SevenNet-0 (machine-learned potential) run on ilmenite-type MnNiO3 (space group R-3, #148) finished: shear modulus (Hill average) = 61.40 GPa, Young's modulus (Hill average) = 161.6 GPa, elastic constant C11 = 234.1 GPa, elastic constant C12 = 114.4 GPa, elastic constant C13 = 101.1 GPa, elastic constant C33 = 218.6 GPa
PET-OMat-S (machine-learned potential) run on ZrTaN2 (space group P-3m1, #164) finished: shear modulus (Hill average) = 132.3 GPa, Young's modulus (Hill average) = 339.3 GPa, elastic constant C11 = 394.5 GPa, elastic constant C12 = 138.4 GPa, elastic constant C13 = 204.1 GPa, elastic constant C33 = 492.1 GPa
PBEsol run on GaAl2As2Sb (space group Imm2) finished: shear modulus (Hill average) = 36.43 GPa, Young's modulus (Hill average) = 91.98 GPa
SevenNet-0+D3(BJ) (machine-learned potential) run on ordered Al0.75Sc0.125In0.125N (space group R-3m, #166) finished: shear modulus (Hill average) = 137.3 GPa, Young's modulus (Hill average) = 341.4 GPa, elastic constant C11 = 427.8 GPa, elastic constant C12 = 142.6 GPa, elastic constant C13 = 82.29 GPa, elastic constant C33 = 527.3 GPa
PET-OMAD-S (machine-learned potential) run on In3Al2N2Sb3 (space group Imm2, #44) finished: shear modulus (Hill average) = 16.90 GPa, Young's modulus (Hill average) = 47.10 GPa, Poisson's ratio (Hill average) = 0.393, longitudinal speed of sound in a polycrystal = 4.074 km/s, transverse speed of sound in a polycrystal = 1.709 km/s, elastic Debye temperature = 203.2 K
PBEsol run on ordered CuIn0.5Ga0.5O2 (space group P-3m1, #164) finished: shear modulus (Hill average) = 43.62 GPa, Young's modulus (Hill average) = 118.9 GPa, elastic constant C11 = 187.6 GPa, elastic constant C12 = 85.62 GPa, elastic constant C13 = 110.5 GPa
LDA run on cubic GaAs finished: shear modulus (Hill average) = 45.92 GPa, Young's modulus (Hill average) = 114.0 GPa, elastic constant C11 = 116.2 GPa, elastic constant C12 = 52.03 GPa, elastic constant C44 = 58.37 GPa; vs measured: shear modulus = 48.7 GPa, Young's modulus = 118 GPa, C11 = 118.8 GPa (zinc blende), C12 = 53.8 GPa (zinc blende, 300 K), C44 = 59.4 GPa (zincblende, single crystal, pure)
PET-OMat-S (machine-learned potential) run on HfSnS2Se2 (space group C2, #5) finished: shear modulus (Hill average) = 6.78 GPa, Young's modulus (Hill average) = 16.28 GPa, Poisson's ratio (Hill average) = 0.201, longitudinal speed of sound in a polycrystal = 2.038 km/s, transverse speed of sound in a polycrystal = 1.246 km/s, elastic Debye temperature = 127.8 K
PET-OMat-S (machine-learned potential) run on Mn2Co3Ni3 (space group P-4m2) finished: shear modulus (Hill average) = 82.58 GPa, Young's modulus (Hill average) = 204.7 GPa, elastic constant C11 = 179.9 GPa, elastic constant C12 = 84.22 GPa, elastic constant C13 = 114.2 GPa, elastic constant C33 = 208.2 GPa
MACE-MPA-0 (machine-learned potential) run on ErNbC2 (space group R-3m, #166) finished: shear modulus (Hill average) = 135.6 GPa, Young's modulus (Hill average) = 339.5 GPa, elastic constant C11 = 409.6 GPa, elastic constant C12 = 124.4 GPa, elastic constant C13 = 149.2 GPa, elastic constant C33 = 385.7 GPa
PET-OMAD-S (machine-learned potential) run on cubic GeTe (space group Fm-3m) finished: shear modulus (Hill average) = 31.52 GPa, Young's modulus (Hill average) = 78.92 GPa, elastic constant C11 = 152.6 GPa, elastic constant C12 = 3.16 GPa, elastic constant C44 = 16.12 GPa, Poisson's ratio (Hill average) = 0.252; vs measured: GeTe (R3m): shear modulus = 23.4 GPa (ultrasonic pulse-echo time of flight), Poisson's ratio = 0.27 (resonant ultrasound spectroscopy at room temperature); GeTe (rhombohedral, R3m): Young's modulus = 58.5 GPa (ceramic, 300 K, derived from ultrasonic sound velocities)
WC run on cubic perovskite RbMgF3 (space group Pm-3m) finished: shear modulus (Hill average) = 45.04 GPa, Young's modulus (Hill average) = 111.6 GPa, elastic constant C11 = 124.0 GPa, elastic constant C12 = 45.03 GPa, elastic constant C44 = 49.17 GPa